{"compound": "tin monosulfide", "space_group": "Pnma", "method": "PBE0", "theoretical energy band gap [eV]": 1.74, "measured": "band gap 1.1 eV"}
{"compound": "zinc-blende gallium nitride", "space_group": "F4̄3m", "system": "+0.75% axial strain in the [001] direction", "method": "GW (G₀W₀@PBE)", "theoretical energy band gap [eV]": 2.38, "measured": "unstrained GaN (β, F-43m): band gap 3.23 eV (300 K, direct)"}
{"compound": "Cd3Se2Te", "space_group": "P3m1", "system": "+2% biaxial strain in the (0001) plane", "method": "B3LYP", "theoretical energy band gap [eV]": 1.18}
{"compound": "Ti₃HfO₈", "space_group": "C2/m", "system": "-2% isotropic strain within the (100) plane", "method": "DFT-PBE", "theoretical energy band gap [eV]": 2.01}
{"compound": "Cu₂Au", "space_group": "Fd3̄m", "method": "DFT-PBEsol", "theoretical energy band gap [eV]": 0.00}
{"compound": "Sb₂AsPF", "space_group": "C2/m", "system": "+2% isotropic strain within the (001) plane", "method": "PBE+D3(BJ)", "theoretical energy band gap [eV]": 0.00}
{"compound": "InAlPAs", "space_group": "Pmm2", "system": "at 2 GPa", "method": "GW (G₀W₀@PBE)", "theoretical energy band gap [eV]": 1.62}
{"compound": "Ca₂F₃Cl", "space_group": "R3m", "system": "pressure: 6 GPa", "method": "DFT-PBEsol", "theoretical energy band gap [eV]": 6.21}
{"compound": "Sc₂YLuO₆", "space_group": "P4/mmm", "method": "AM05", "theoretical energy band gap [eV]": 2.45}
{"compound": "Sr2AlFeO6", "space_group": "P4/mmm", "method": "HSEsol", "theoretical energy band gap [eV]": 0.00}
{"compound": "cubic cesium lead fluoride", "space_group": "Pm3̄m", "system": "+1.5% isotropic strain within the (001) plane", "method": "DFT (LDA)", "theoretical energy band gap [eV]": 2.61}
{"compound": "ZnCd₂MgO₄", "space_group": "Pm", "system": "+2% axial strain in the [001] direction", "method": "HSE06@PBE", "theoretical energy band gap [eV]": 2.00}
{"compound": "Sc₂YN₃", "space_group": "P2/m", "method": "DFT-HSE06", "theoretical energy band gap [eV]": 0.93}
{"compound": "BaLiP", "space_group": "P6̄m2", "method": "PBE0", "theoretical energy band gap [eV]": 2.06}
{"compound": "AlGaBN₃", "space_group": "P3m1", "system": "pressure: 1.5 GPa", "method": "HSE06@PBE", "theoretical energy band gap [eV]": 4.64}
{"compound": "Hf2ZrS6", "system": "sheet", "method": "DFT-PBEsol", "theoretical energy band gap [eV]": 1.06}
{"compound": "Pd₂TaHfSi₄", "space_group": "Pm", "method": "DFT (LDA)", "theoretical energy band gap [eV]": 0.00}
{"compound": "MoCrCN", "space_group": "P6̄m2", "method": "DFT (LDA)", "theoretical energy band gap [eV]": 0.00}
{"compound": "lanthanum niobate", "space_group": "P4̄m2", "method": "HSEsol", "theoretical energy band gap [eV]": 2.66, "measured": "LaNbO4 (monoclinic fergusonite, C2/c): band gap 4.35 eV (powder, UV-vis diffuse reflectance)"}
{"compound": "AlBi₃O₆", "space_group": "R3", "method": "HSE06@PBE", "theoretical energy band gap [eV]": 3.39}
{"compound": "GaInSSe", "space_group": "P6̄m2", "method": "r2SCAN+rVV10", "theoretical energy band gap [eV]": 1.15}
{"compound": "TiNbCN", "space_group": "Cm", "system": "+0.75% biaxial strain in the (001) plane", "method": "DFT-r2SCAN", "theoretical energy band gap [eV]": 0.00}
{"compound": "Ca₃PBi", "space_group": "Pmm2", "method": "DFT-HSE06", "theoretical energy band gap [eV]": 0.00}
{"compound": "Zn₂SSe", "space_group": "P4̄m2", "system": "-1.5% isotropic strain within the (100) plane", "method": "WC", "theoretical energy band gap [eV]": 1.50}